Simulation summary

RbMgP3O6 [No. 146] was studied in r2SCAN+D3(BJ)-ATM, where its total (electronic + ionic) dielectric constant equals 6.0. Within DFT (PBEsol), Be5Pt [No. 216] (biaxial ε∥ = -1.2%, (001) plane) (remark: doubtful: the gap is so narrow that the bands may be crossed or inverted) is found to have a theoretical electronic band gap of 0.12 eV. Au3Cu [No. 221] was studied in SCAN, where its heat of formation equals -0.06 eV atom⁻¹. Measurements on Au3Cu (phase not stated) find a formation enthalpy of -16.1 kJ/mol (298 K). hcp Fe [No. 194] (biaxial ε∥ = +1.5%, (11-20) plane) was studied in r2SCAN-L, where its theoretical electronic band gap equals 0.00 eV. Measurements on unstrained Fe (Im-3m) find a band gap of 0 eV (a metal, no gap). VPd2Zn [No. 123] (lattice parameters set to VPd2Au values) was studied in DFT (PBEsol), where its phonon-limited in-plane resistivity ρab at 300 K equals 23.88 μΩ cm, its phonon resistivity ρph parallel to c at T = 300 K equals 16.15 μΩ cm and its electron MFP at 300 K equals 7.109 nm. NaTaN2 [R-3m] was studied in DFT (r2SCAN), where its a equals 3.124 Å, its length of lattice vector c equals 16.88 Å, its calculated density equals 8.098 g/cc and its average nearest-neighbour interatomic distance equals 2.204 Å. When it is measured, a = 3.139, c = 16.925 Å. Within DFT (r2SCAN), GeSe2 [No. 140] (lattice parameters set to PbSe2 values) is found to have an average nearest-neighbour interatomic distance of 2.670 Å and a mean bond length between the Ge site and its 8 nearest neighbours of 3.199 Å. Within DFT (r2SCAN), Ga4PAsSb2 [No. 25] (under uniaxial strain of -1.5% in the [010] direction) (remark: without LO-TO splitting) is found to have an ω_max(Γ) of 333 1/cm. HfMo3N4 [No. 139] (lattice parameters set to HfTi3N4 values) was studied in DFT (r2SCAN), where its average nearest-neighbour interatomic distance equals 2.147 Å and its mean bond length between the Mo site and its 6 nearest neighbours equals 2.159 Å. Within rMS-RPBEl, K2NiF4-type Sr2VO4 is found to have a theoretical electronic band gap of 0.00 eV. When Sr2VO4 (I4/mmm) is measured, the band gap is 0.2 eV (film, optical conductivity). GaAl3N4 [R-3m] (-3% biaxial strain in the (0001) plane, other dimensions held) was studied in HSE06+BSE, where its index of refraction n at a wavelength of 589 nm accounting for electron-hole attraction equals 2.307. VTi3C2N2 [No. 123] was studied in DFT (PBEsol), where its density of states N(E) averaged over approximately EF ± 0.2 eV equals 0.413 states/eV per atom, its Voigt–Reuss–Hill shear modulus equals 213.1 GPa, its Hill-averaged Young's modulus equals 516.4 GPa, its elastic modulus C11 equals 649.9 GPa, its elastic modulus C12 equals 125.0 GPa and its elastic modulus C13 equals 134.8 GPa.